Calculated properties

SevenNet-l3i5 (machine-learned potential) gives Ba2HgFeS4 in P4/mmm (ε_biax = -1% in the (110) plane) a V/N of 29.3 Å³ per atom.
PET-OMat-S (machine-learned potential) predicts that TaW4 in C2/m has a V/N of 16.5 Å³ per atom.
DFT-PBE predicts that SrCdH4 in Cmc2_1 (at a pressure of 2 GPa) has a V/N of 12.7 Å³ per atom.
GFN1-xTB (tight binding) predicts that GaAlP2 in Pmn21 (-1.5% biaxial strain in the (001) plane) has a V/N of 21.6 Å³ per atom.
rigid-ion Morse (force field) predicts that scandium aluminate in R32 (under uniaxial strain of +0.5% in the [0001] direction) has a V/N of 10.1 Å³ per atom. In experiments on unstrained ScAlO3 (Pnma), the volume is 9.30 Å³/atom (293 K, diffraction).
DFT-r2SCAN predicts that trimanganese carbide in Pnma has a V/N of 8.9 Å³ per atom.
PET-MAD-S 1.6 (machine-learned potential) gives ZrRuP in Pnma (+0.5% uniaxial strain along [001]) a V/N of 15.3 Å³ per atom.
DFT-r2SCAN predicts that tetragonal perovskite BTO has a V/N of 13.1 Å³ per atom. In experiments on BaTiO3 (P4mm), the volume is 12.81 Å³/atom (298 K, diffraction).
r2SCAN+rVV10 predicts that PbSi3C3Sn in P3m1 (ε_biax = +1.6% in the (0001) plane) has a V/N of 15.5 Å³ per atom.
PET-OMat-S (machine-learned potential) gives LiAu2Sb2 in I4/mmm (at a pressure of 1.5 GPa) a V/N of 24.3 Å³ per atom.
DFT-PBEsol gives ordered Cd0.75Zn0.25S in P-43m (ε_biax = -1% in the (001) plane) a V/N of 23.1 Å³ per atom.
MACE-MPA-0 (machine-learned potential) gives KFe2As2 in I4/mmm a V/N of 20.0 Å³ per atom.
DFT-PBE gives ordered Sn0.5Ge0.5Se0.5Te0.5 in R3m (ε_biax = +0.5% in the (11-20) plane) a V/N of 28.4 Å³ per atom.
DFT-PBE gives scheelite-type yttrium chromate(V) (ε_biax = -2% in the (001) plane) a V/N of 11.8 Å³ per atom. As measured, unstrained YCrO4 (I41/amd) has a volume of 13.17 Å³/atom (diffraction).
RPBE predicts that fluorite-type platinum dialuminide has a V/N of 17.9 Å³ per atom. As measured, it has a volume of 17.20 Å³/atom (diffraction).
DFT-PBEsol predicts that Mg2Sb in I4/mmm has a V/N of 23.2 Å³ per atom.
DFT-PBE predicts that BaPbTi2O6 in I4mm has a V/N of 14.1 Å³ per atom.
DFT-r2SCAN gives BeSc2P2S in P-6m2 (at 6 GPa) a V/N of 19.8 Å³ per atom.
rSCAN predicts that PtNi3Si4 in Cmc21 (+1.6% uniaxial strain along [010]) has a V/N of 12.8 Å³ per atom.
DFT-r2SCAN predicts that ZrTaSi4 in C2/m has a V/N of 15.8 Å³ per atom.
rSCAN gives calcium in Fm-3m (at a pressure of 8 GPa) a V/N of 31.9 Å³ per atom.
rigid-ion Morse (force field) predicts that magnesium orthosilicate in P-3m1 (C2/m starting geometry) has a V/N of 11.0 Å³ per atom. Experimentally, Mg2SiO4 (Pnma) has a volume of 10.37 Å³/atom (295 K, diffraction).
PET-OMAD-S (machine-learned potential) predicts that Al3B3N4As2 in Cm has a V/N of 14.0 Å³ per atom.
PW91 gives ordered Cd0.25Zn0.75O in Amm2 a V/N of 13.9 Å³ per atom.
DFT-PBE predicts that LiRh3 in Imm2 has a V/N of 13.6 Å³ per atom.
DFT-PBE predicts that B2 cobalt aluminide has a V/N of 11.6 Å³ per atom.
MACE-MPA-0 (machine-learned potential) gives SrAgAs in P63/mmc a V/N of 25.5 Å³ per atom. Experiment gives SrAgAs (P63/mmc) a volume of 24.55 Å³/atom (diffraction).
DFT-r2SCAN predicts that MnFeTi2O6 in R3 (at a pressure of 1.5 GPa) has a V/N of 10.4 Å³ per atom.
DFT-PBE gives L12 LaPb3 in Pm-3m a V/N of 30.8 Å³ per atom. As measured, it has a volume of 29.52 Å³/atom (diffraction).
DFT-PBE predicts that simple cubic silicon has a V/N of 16.3 Å³ per atom. As measured, Si (Fd-3m) has a volume of 20.02 Å³/atom (298 K, diffraction).
PET-MAD-S 1.6 (machine-learned potential) predicts that AgZn2InSe4 in Pm (ε_biax = -3.6% in the (001) plane) has a V/N of 24.5 Å³ per atom.
DFT-PBE gives LaCo9Si4 in I4/mcm a V/N of 12.4 Å³ per atom.